Calculated properties

| compound | symmetry | system | theory | remark | result | experimental value |
|---|---|---|---|---|---|---|
| Cd6TiO8 | Fm-3m | - | DFT (LDA) | doubtful: it includes the strain energy of another functional's geometry | heat of formation -1.61 eV/atom | - |
| C10H6S2 | P-1 | at 1 GPa | r²SCAN+D3(BJ) | - | volume 10.4 Å³ per atom | C10H6S2 (P-1) at ambient pressure: volume = 11.80 Å³/atom (298 K, diffraction) |
| GePbSi | P-3m1 | -1.2% biaxial strain in the (0001) plane | DFT-PBEsol | - | average DOS within approximately ±0.2 eV of the Fermi level 0.550 states/eV per atom; mean in-plane stress σ∥ (positive = tensile) -0.070 GPa | - |
| Pt4STe9Zr | Cm | - | optB88-vdW | - | average DOS within approximately ±0.4 eV of the Fermi level 0.301 states/eV per atom | - |
| V2AlN | P63/mmc | - | DFT-PBEsol | without LO-TO splitting | highest phonon wavenumber at q = 0 (without LO–TO splitting) 631 1/cm | - |
| Co2Fe2Pd3 | R3m | +1.6% biaxial strain in the (0001) plane | DFT-HSE06 | - | magnetic moment per atom 1.64 Bohr magnetons per atom | - |
| COS (carbonyl sulphide) | R3m | - | SevenNet-l3i5+D3(BJ) (machine-learned potential) | - | incompressibility 3 GPa | - |
| AgCs2F6Sb | Fm-3m | - | TASK | - | calculated Eg^dir 4.471 eV | - |
| ZrTi3Pt4In2Sb2 | C2 | on the lattice of ZrTi3Ni4In2Sb2 | DFT-PBEsol | - | directionally averaged hole effective mass (harmonic mean) 0.913 m_0 | - |
| Al3Pd2U | P6/mmm | - | WC | not the ground state | average DOS within approximately ±0.2 eV of the Fermi level 1.344 states/eV per atom; near-EF spin polarization 69.48 %; max. atomic spin moment ms 1.963 μB | ordered moment = 0.85 μB (hexagonal, for U) |
| GeSSnTe | R3m | - | DFT-PBEsol | - | heat of formation -0.26 eV/atom | - |
| ScSbSe3 | - | sheet, +0.8% biaxial strain in its plane | DFT-PBEsol | - | lowest optical phonon frequency at Γ (imaginary shown as negative) 57.67 1/cm | - |
| C7H5P | Pc | - | r²SCAN+D3(BJ) | - | incompressibility 8 GPa | - |
| BaIrPtS6 | P312 | - | DFT-PBEsol | - | heat of formation -0.53 eV/atom | - |
| FePt4Zn | P4/mmm | -1.5% biaxial strain in the (001) plane | SCAN+rVV10 | - | calculated electronic band gap 0.00 eV | - |
| KScTe2 | P63/mmc | - | SevenNet-0 (machine-learned potential) | - | elastic stiffness coefficient c44 11.20 GPa; Poisson's ratio (Voigt–Reuss–Hill average) 0.298; speed of sound (longitudinal, polycrystalline) 3.038 km s⁻¹; transverse acoustic velocity vT in polycrystalline form 1.630 km s⁻¹; Debye characteristic temperature from elastic data 168.7 K | - |